First-principles data

MgZnO2 (P3m1), -2% biaxial strain in the (10-10) plane by CHGNet 0.3.0 (machine-learned potential) → energy relative to the unstrained cell 6.861 meV/atom, mean in-plane stress, positive in tension -5.673 GPa
TiNb$_3$Co$_8$ (#115), -1% biaxial strain parallel to (001) by MACE-MPA-0 (machine-learned potential) → volume 12.6 Å³ per atom
PbZr$_3$O$_4$F$_6$ (#225), +0.75% biaxial strain parallel to (001) by CHGNet 0.3.0 (machine-learned potential) → volume 12.3 Å³ per atom
Nb$_2$Se$_2$STe, two-dimensional (2D) nanosheet, at the lattice parameters of Mo$_2$Se$_2$STe by PBEsol → mean distance to the nearest neighbour 2.527 Å, height between the outermost atoms 3.827 Å, mean distance from the Nb site to its 6 nearest neighbours 2.593 Å
CoFe$_3$ (#12) by PBE → density of states within about 0.4 eV of the Fermi level 1.589 states/eV per atom, largest spin moment on one atom 1.607 μB
NiCo$_5$Pd$_2$ (#156), -1.5% biaxial strain parallel to (0001) by LDA → lattice constant a 2.496 Å, lattice constant c 16.35 Å, density 10.66 g/cm³, mean distance to the nearest neighbour 2.417 Å, shortest distance from Co to its first shell of neighbours 2.381 Å, longest distance from Co to its first shell of neighbours 2.594 Å
BaCa2F6 (P-3m1), P-3m1 order with 17% unlike pairs by HSE06@PBE → theoretical band gap 8.85 eV
ε-TiH2 (I4/mmm) by rev-vdW-DF2 → energy of formation -0.53 eV per atom [measured: formation enthalpy = -144.3 kJ/mol (298.15 K)]
WMo2Al (Ama2) by PBEsol → theoretical band gap 0.00 eV
Hf$_3$ZrTa$_2$N$_6$ (#5) by PBE → volume 11.4 Å³ per atom
HfNbCN (#160), +1.5% biaxial strain parallel to (0001) by PBEsol → lattice constant a 3.211 Å, lattice constant c 15.40 Å, density 10.78 g/cm³, mean distance to the nearest neighbour 2.242 Å, shortest distance from C to its first shell of neighbours 2.222 Å, longest distance from C to its first shell of neighbours 2.255 Å
C54 TiSi2 (Fddd), at 16 GPa by RPBE → theoretical band gap 0.00 eV [measured: TiSi2 (Fddd) at ambient pressure: band gap = 0 eV (a metal, no gap)]
Co$_2$Ni$_2$GeSi$_3$ (#6), -1% biaxial strain parallel to (001) by PBE → longest distance from Ge to its first shell of neighbours 2.619 Å, strain normal to the (001) plane 0.930 %
γ-Nb$_4$N$_3$ (#139), +1.5% biaxial strain parallel to (110) by PBE → lattice constant a 4.408 Å, lattice constant c 8.781 Å, density 8.054 g/cm³, mean distance to the nearest neighbour 2.199 Å, shortest distance from N to its first shell of neighbours 2.195 Å, longest distance from N to its first shell of neighbours 2.214 Å [measured: unstrained Nb4N3 (tetragonal ordered, I4/mmm): a = 4.382, c = 8.632 Å; unstrained NbN0.75 (alloy, γ, I4/mmm): density = 8.32 g/cm³ (pycnometric)]
InScO$_3$ (#12) by PBE → theoretical smallest direct gap 3.067 eV
HfSe$_2$ (#194) by PBE+D3(BJ) → shear modulus (Hill average) 18.75 GPa, Young's modulus (Hill average) 48.68 GPa, energy relative to the octahedral (1T) structure 175.8 meV/atom, Poisson's ratio (Hill average) 0.298
HfGeO$_4$ (#65) by GW (G₀W₀@PBE) → theoretical smallest direct gap 2.985 eV
NaO (#194) by r2SCAN+rVV10 (remark: doubtful: it includes the strain energy of another functional's geometry) → energy relative to the P-62m structure 761.9 meV/atom
InN by PBE (remark: doubtful) → shear modulus (Hill average) 51.61 GPa, Young's modulus (Hill average) 135.7 GPa, elastic constant C11 197.6 GPa, elastic constant C12 94.96 GPa, elastic constant C13 76.36 GPa, elastic constant C33 206.2 GPa [measured: C12 = 104 GPa (298 K); InN (P63mc): C11 = 225 GPa (film, grazing-incidence inelastic x-ray scattering), C13 = 108 GPa (film, grazing-incidence inelastic x-ray scattering), C33 = 265 GPa (film, grazing-incidence inelastic x-ray scattering)]
Sn$_2$OF$_2$ (#12), -1% biaxial strain parallel to (001) by rev-vdW-DF2 → volume 18.4 Å³ per atom [measured: unstrained Sn2OF2 (C2/m): volume = 18.87 Å³/atom (diffraction)]
TaMoS$_2$Se$_2$ (#156) by PBE+D3(BJ) → lattice constant a 3.290 Å, lattice constant c 12.35 Å, density 7.159 g/cm³, mean distance to the nearest neighbour 2.476 Å, shortest distance from S to its first shell of neighbours 2.420 Å, longest distance from S to its first shell of neighbours 2.448 Å
zinc-blende GaP (F-43m) by PBE+D3 → volume 20.5 Å³ per atom [measured: volume = 20.24 Å³/atom (diffraction)]
Ba$_2$TiNbO$_6$ (#123) by MACE-MPA-0 (machine-learned potential) → lowest optical phonon at the zone centre (negative if imaginary) -98.53 cm⁻¹
BAlP2 (P3m1) by PBE0@PBE → theoretical band gap 1.73 eV
CoNiSi (#156) by PBE → resistivity times mean free path, ρλ (mean over directions) 11.91 10⁻¹⁶ Ω m², resistivity times mean free path, ρλ (in the basal plane) 10.17 10⁻¹⁶ Ω m², resistivity times mean free path, ρλ (along c) 18.11 10⁻¹⁶ Ω m²
Re2Se4Cl5 (P1) by rev-vdW-DF2 → mean electron mass 2.56 electron masses
MnMg4S5 (P3m1) by PBEsol (remark: doubtful: it includes the strain energy of another functional's geometry) → energy of formation -1.21 eV per atom
ScCu3Al2O6 (C2/m) by SevenNet-0+D3(BJ) (machine-learned potential) → shear modulus (Hill average) 59.23 GPa, Young's modulus (Hill average) 156.9 GPa
BaMnSb2 (I4/mmm), +3% biaxial strain in the (001) plane by r²SCAN → net moment 0.00 μB per atom
GaBAsSb (#160) by LDA → density of states within about 0.2 eV of the Fermi level 0.363 states/eV per atom, mean Fermi velocity 8.960 10⁵ m/s
Au2PbBi2 (Cmcm), on the lattice of Au2PbSb2 by r2SCAN+SOC → density of states within about 0.2 eV of the Fermi level 0.483 states/eV per atom
Mn$_5$FeO$_8$ (#8) by r²SCAN → largest spin moment on one atom 4.440 μB